Simulation summary

## monoclinic ordered ZrGe<sub>0.25</sub>Si<sub>1.75</sub> [C2]
PET-OMat-S (machine-learned potential) results
formation energy: -0.55 eV per atom

## TiCl4 [P2/c]
PBE+D3(BJ) results
lattice constant a: 6.110 Å
cell parameter along the b axis: 7.214 Å
unit cell dimension c: 5.912 Å
mass density: 2.541 g/cm^3
mean distance to the closest neighbouring atom: 2.256 Å
lattice angle β of the conventional cell: 107.9 °
measured: TiCl4 (monoclinic, P21/c): density = 2.11 g/cm³ (X-ray diffraction)

## rhombohedral PbSnSbCl [R3m], (0001) in-plane biaxial strain of -1%
GGA-PBEsol results
elastic strain energy: 1.101 meV atom⁻¹
mean biaxial stress (tension positive): -0.565 GPa

## NaCrO2 [C2/m], -4.5% biaxial strain in the (001) plane
GGA-PBEsol results
remark: doubtful
CBM effective mass: 1.55 m₀

## Sn3Si [P-4m2]
GGA-PBEsol results
lattice constant a: 4.419 Å
unit cell dimension c: 6.288 Å
mass density: 5.195 g/cm^3
mean distance to the closest neighbouring atom: 2.676 Å

## rhombohedral Ag<sub>3</sub>Cu<sub>3</sub>Al<sub>2</sub> [R-3m], (0001) in-plane biaxial strain of -3.6%
MACE-MPA-0 (machine-learned potential) results
mean atomic volume: 14.3 Å3/atom

## RuO4 [C2/c]
HSE06@PBE results
calculated band gap: 3.70 eV

## MgZnO2 [P-6m2], -0.8% uniaxial strain along [0001]
GGA-PBEsol results
elastic strain energy: 0.420 meV atom⁻¹
uniaxial stress (tension positive): -1.362 GPa

## rock salt GeSe [Fm-3m]
r²SCAN results
mean atomic volume: 22.2 Å3/atom
measured: GeSe (Pnma): volume = 22.91 Å³/atom (diffraction)

## Si<sub>3</sub>H, 2D sheet, in-plane ε<sub>xx</sub> = ε<sub>yy</sub> = -2%
BLYP results
E<sub>vac</sub> − E<sub>CBM</sub>: 3.24 eV

## bcc Sb
revPBE results
remark: doubtful
density of states within about 0.4 eV of the Fermi energy: 0.604 states/eV per atom

## trigonal Al<sub>2</sub>Te<sub>3</sub> [P-3m1]
PBE+D3(BJ) results
lattice constant a: 3.980 Å
unit cell dimension c: 9.692 Å
mass density: 5.454 g/cm^3
mean distance to the closest neighbouring atom: 2.742 Å
minimum first-shell distance around Al: 2.689 Å
longest Al–neighbour distance in the first coordination sphere: 2.952 Å
measured: Al2Te3 (phase not stated): density = 4.5 g/cm³ (300 K)